r2SCAN meta-GGA predicts that cubic perovskite rubidium lead trichloride in Pm-3m has an atomic volume of 36.0 Å³ per atom.
DFT (PBEsol) gives orthorhombic Mo2PtNi in Pmmm an atomic volume of 13.9 Å³ per atom.
PW91 gives tetragonal TaSbO5 in I4mm an atomic volume of 19.1 Å³ per atom.
DFT (PBE) predicts that monoclinic Ga2Al2SbAs3 in Cm (+2.25% biaxial strain in the (010) plane) has an atomic volume of 26.0 Å³ per atom.
r2SCAN meta-GGA gives orthorhombic HfTi2ZrSi4 in Pmmm an atomic volume of 16.1 Å³ per atom.
MACE-MPA-0 (machine-learned potential) predicts that cubic Ba3SrO4 in Pm-3m (+1.5% uniaxial strain along [001]) has an atomic volume of 21.0 Å³ per atom.
Experiment gives unstrained Y2Si2O7 (C2/m) a volume of 12.91 Å³/atom (100 K, diffraction). DFT (PBE) gives beta-yttrium disilicate in C2/m (+1% uniaxial strain along [010]) an atomic volume of 13.4 Å³ per atom.
When SiC (F-43m) at ambient pressure is measured, the volume is 10.35 Å³/atom (diffraction). r2SCAN meta-GGA gives 3C-SiC in F-43m (at 6 GPa) an atomic volume of 10.1 Å³ per atom.
Experiment gives W (Im-3m) a volume of 15.85 Å³/atom (298 K, diffraction). spline MEAM (force field) predicts that body-centered cubic tungsten has an atomic volume of 16.2 Å³ per atom.
Experimentally, unstrained MnSe (P63mc) has a volume of 24.70 Å³/atom (diffraction). MACE-MPA-0 (machine-learned potential) predicts that hexagonal manganese selenide (MnSe) in P63/mmc (+2.4% biaxial strain in the (11-20) plane) (remark: not the ground state) has an atomic volume of 20.7 Å³ per atom.
SevenNet-0 (machine-learned potential) predicts that rhombohedral GaAlO3 in R32 has an atomic volume of 9.4 Å³ per atom.
PET-OMat-S (machine-learned potential) predicts that Sc5InN6 in C2/m has an atomic volume of 11.8 Å³ per atom.
DFT-LDA gives orthorhombic Na2ZnS2 in Ibam an atomic volume of 19.7 Å³ per atom.
DFT (PBEsol) gives orthorhombic AgCuIn2Se4 in Aem2 an atomic volume of 26.4 Å³ per atom.
PET-MAD-S 1.6+D3(BJ) (machine-learned potential) predicts that PbSiP2 in R3m (-0.8% biaxial strain in the (0001) plane) has an atomic volume of 26.2 Å³ per atom.
DFT (PBE) predicts that monoclinic Pt5NiSn5 in P21/m has an atomic volume of 19.9 Å³ per atom.
r2SCAN meta-GGA predicts that Ta2W3 in Fmmm has an atomic volume of 16.6 Å³ per atom.
Tersoff (force field) predicts that wurtzite SiGe in P63mc (+3% biaxial strain in the (0001) plane) has an atomic volume of 22.3 Å³ per atom.
DFT (PBEsol) predicts that orthorhombic Ti2CSi in Pmm2 (+0.8% biaxial strain in the (001) plane) has an atomic volume of 13.4 Å³ per atom.
PET-MAD-S 1.6 (machine-learned potential) gives tetragonal Ta2NbWRu4 in P4mm (at 8 GPa) an atomic volume of 15.0 Å³ per atom.
DFT (PBE) gives tetragonal ZrTiS4 in P-4m2 an atomic volume of 19.6 Å³ per atom.
PET-OMat-S+D3(BJ) (machine-learned potential) predicts that orthorhombic BaSrHfZrO6 in Pmmm (-0.5% uniaxial strain along [001]) has an atomic volume of 14.4 Å³ per atom.
GFN1-xTB (tight binding) predicts that HfTi3O8 in P2 (+0.75% biaxial strain in the (001) plane) has an atomic volume of 9.8 Å³ per atom.
DFT-LDA predicts that trigonal Nb2Te in P-3m1 has an atomic volume of 19.3 Å³ per atom.